| Compound | Symmetry | System | Method | Remark | Result | experiment |
|---|---|---|---|---|---|---|
| Li2HgSiSe4(101) surface | I-42m, #121 | - | r2SCAN | - | VBM depth below vacuum 5.06 eV | - |
| Cd3ZnTe4 | I-42m | - | HSE06 with spin-orbit coupling | - | HSE06+SOC band gap 1.52 eV; split-off energy Δ0 at the valence-band maximum in HSE06 0.959 eV; VBM spin splitting (HSE06) 0.000 meV; coefficient of the k-linear term in the valence-band-edge spin splitting calculated with HSE06 0.02 eV Å; HSE06 Rashba fraction of the VBM spin texture 0.00 %; spin splitting at the bottom of the conduction band with the HSE06 hybrid functional 0.000 meV | - |
| beta-tin Ge | I41/amd | - | r2SCAN | - | ΔHf 0.36 eV per atom | - |
| Zn2SnO4 | P4122, #91 | - | HSE06 | - | average volume per atom 11.6 Å^3/atom | - |
| Y2Co3Si(11-23) surface | R-3m, #166 | - | r2SCAN | - | work function 3.29 eV | - |
| rocksalt InAs | Fm-3m, #225 | - | r2SCAN | - | shear modulus μ 33 GPa; modulus of elasticity in tension 86 GPa | InAs (F-43m): shear modulus 29.5 GPa (isotropic average of measured elastic constants), Young's modulus 74 GPa |
| half-Heusler CePdBi(100) surface | - | - | r2SCAN | on (100), S next to Ce and Pd, H to Pd | energy barrier for H2S dissociation from the molecularly adsorbed state (r²SCAN) 0.12 eV; r²SCAN transition state energy for dissociative chemisorption of H2S -0.474 eV | - |
| Li2In2GeSe6(201) surface | Cc, #9 | - | r2SCAN+rVV10 | - | surface energy per unit area 0.45 J/m2 | - |
| Al32BiSb15P16 | I-4 | - | HSEsol | - | ΔHf -0.44 eV per atom | - |
| Na3GdI3Br3 | R3, #146 | - | an estimate of Ce³⁺'s light (r2SCAN+U ΔSCF and a learned potential's force constants, scaled to measurement) | - | predicted energy of the 5d–4f luminescence of Ce³⁺ 3.17 eV | - |
| La3AuN | Pnma, #62 | - | r2SCAN+rVV10 | - | net magnetic moment μ 0.00 μB/atom | - |
| wurtzite AlN | - | - | r2SCAN | - | ΔHf -1.64 eV per atom | formation enthalpy -318 kJ/mol (298 K, Kubaschewski thermochemical tables) |
| MoSeS | P-3m1, #164 | N(S) center | the study of a defect (r2SCAN+rVV10, against HSE06's band edges) | - | E_f(defect) at EF = (EV + EC)/2 for the most favorable chemical potentials 1.15 eV | - |
| ordered Bi2Te0.5S2.5 | C2/m, #12 | - | r2SCAN+rVV10 | - | net magnetic moment μ 0.00 μB/atom | - |
| Nb6RuZn | Pm-3 | - | r2SCAN | - | net magnetic moment μ 0.00 μB/atom | - |
| 2H-AgGaO2 | - | - | r2SCAN+U+rVV10 | - | calculated VBM–CBM gap 1.14 eV | AgGaO2 (β, cristobalite type): band gap 2.18 eV |
| La3Au4 | R-3 | (10-11) surface | r2SCAN | - | work function 2.95 eV | - |
| ordered InAs0.75P0.25 | Pmm2, #25 | - | HSE06 with spin-orbit coupling | - | calculated VBM–CBM gap 0.54 eV | - |
| rock-salt ZrC | Fm-3m | (100) surface, slab: large | RPBE | - | O adsorption energy (RPBE) -0.063 eV | - |
| LiB | P63/mmc, #194 | - | r2SCAN | - | crystallographic density Dx 1.36 g/cm³; decomposition energy ΔEd (compound minus competing phases) 31 meV/atom; cohesive energy of the solid 4.09 eV per atom; density of states at the Fermi level 0.17 per eV per atom | - |
| Lu3Ni2Ga4 | Pnma, #62 | - | r2SCAN | - | shear modulus μ 54 GPa; modulus of elasticity in tension 139 GPa | - |
| NbB3(001) surface | C2/c, #15 | - | r2SCAN | - | surface energy per unit area 1.39 J/m2 | - |
| Mn9Co8CuAl18 | C2/m | - | r2SCAN | - | site magnetic moment (max.) 2.97 Bohr magnetons; saturation magnetisation μ_0M_s 0.58 T; Fermi-level spin polarization magnitude 20 %; min(E_non-FM) − EFM 34 meV per magnetic atom | - |
| SrTe2 | I4/mcm, #140 | - | HSE06 | - | calculated VBM–CBM gap 0.81 eV | - |